Simulation summary

- Ra8Sn3Bi [Pm-3m, no. 221]: r²SCAN ΔE_f -0.7 eV per atom
- Ag2B4O7 [Fdd2, no. 43]: HSE06 total magnetic moment per atom 0.0 μ_B/atom
- Mg2CuAgSb2 [I-4c2]: HSE06 calculated band gap 0.2 eV
- AlSbO4 (aluminum antimonate) [P2_1/c, no. 14]: r²SCAN total magnetic moment per atom 0.0 μ_B/atom
- BeCdZn2P4 [P21]: r²SCAN shear modulus 47 GPa, E-modulus 117 GPa
- MgInS2 [Fd-3m, no. 227]: r²SCAN total magnetic moment per atom 0.0 μ_B/atom
- SrMgAl4C4 [P2/m, no. 10]: r²SCAN theoretical density 3.44 g/cm^3, decomposition energy (negative if stable) 48 meV atom⁻¹, atomization energy per atom 4.99 eV per atom
- K4CaI6 [R-3c, no. 167]: r2SCAN+rVV10 orientation-averaged dn/dp 41.27 10⁻³ per GPa, maximum stress-optic coefficient 4.00 per TPa, highest AO figure of merit for longitudinal acoustic waves 28.10 10⁻¹⁵ s³/kg, max. Brillouin FOM (n⁷p²/ρv) 303.9 10⁻⁹ m² s/kg
- RaCu2O4 [Fmmm, no. 69], temperature: 300: r2SCAN+U c-axis lattice thermal conductivity at 300 K from the Boltzmann transport equation with r2SCAN+U 5.44 W/m-K
- GaWN3 [Cc, no. 9]: r2SCANh total magnetic moment per atom 0.0 μ_B/atom
- GeO2 (germania) [P3_121, no. 152], temperature: 300: Boltzmann equation in PET-MAD, on a structure that the potential relaxed and DFT didn't average lattice thermal conductivity at 300 K from the Boltzmann transport equation with a machine-learned potential 6.74 W/m-K, MLIP-BTE lattice thermal conductivity κ_L in the best-conducting direction at 300 K 10.39 W/m-K, LTC in the most thermally resistive direction at 300 K from the phonon Boltzmann equation with MLIP force constants 4.91 W/m-K, max/min LTC anisotropy at 300 K (MLIP-BTE) 2.12, average isotopically pure lattice thermal conductivity at 300 K (BTE, machine-learning potential) 6.82 W/m-K, phonon ⟨Γ/ω⟩ at 300 K (MLIP, BTE) 1.62 % [experiment: GeO2 (P42/mnm): thermal conductivity 52.9 W/(m K) (film, 1100 nm, along c, 300 K, time-domain thermoreflectance)]
- NaLi2In3Se3S3 [Cm, no. 8]: HSE06 n-type Fermi surface complexity factor N_v*K* from HSE06 3.2, smallest principal electron effective mass (HSE06) 0.35 mₑ, HSE06 conduction-band effective mass in the heavy-mass direction 0.54 mₑ, minimum same-k energy spacing from the lowest conduction band to the next near the conduction band minimum in HSE06 1.16 eV, assured N_v*K* for electrons (HSE06) 1.1, assured HSE06 electron DOS effective mass 0.43 mₑ
- ScGaO3 [P63/mmc]: HSE06 average volume per atom 11 A^3/atom
- MgSi(BO3)2 [R-3, no. 148]: r²SCAN theoretical density 3.45 g/cm^3, decomposition energy (negative if stable) 61 meV atom⁻¹, atomization energy per atom 6.36 eV per atom
- BaPbW2O8 [I-4]: r2SCAN+rVV10 ΔE_f -2.5 eV per atom
- MgWO4 (magnesium tungstate) [C2/m, no. 12]: r2SCANh ε_∞ 3.72, lowest optical phonon frequency ω_opt(Γ) -87 cm^-1, frequency of the highest optical mode at the Γ point (LO–TO splitting included) 1058 cm^-1
- Fe5O8 [P4_332, no. 212]: r²SCAN theoretical density 4.79 g/cm^3, decomposition energy (negative if stable) 35 meV atom⁻¹, atomization energy per atom 5.13 eV per atom, total density of states (TDOS) at E_F 0.27 per eV per atom
- MgNiSi [Pnma]: r²SCAN bandwidth of hyperbolic dispersion 0.00 eV, C* value in CIELAB colour space 11, CIELAB L* 77, color coordinate a* 3, color coordinate b* 10, lowest plasma energy E_p over electric-field directions 3.59 eV
- Ga2Te [P4_2/ncm, no. 138]: r2SCANh calculated band gap 0.9 eV
- Sc3N2 [P-3m1, no. 164]: r2SCAN+D4 ΔE_f -1.8 eV per atom
- KNb2O4F2 [P3_221, no. 154]: r²SCAN shear modulus 74 GPa, E-modulus 189 GPa
- LiAl2NbN4 [P2_1, no. 4], (10-3) slab: r²SCAN (remark: perhaps lowered by a distortion) surface energy γ 1.8 J/m²
- Lu5Zr3Co16 [P3m1, no. 156]: r²SCAN ΔE_f -0.2 eV per atom
- GaAsHCl [P3m1, no. 156]: HSE06 calculated min. direct gap 2.23 eV, calculated band gap including spin-orbit coupling 2.12 eV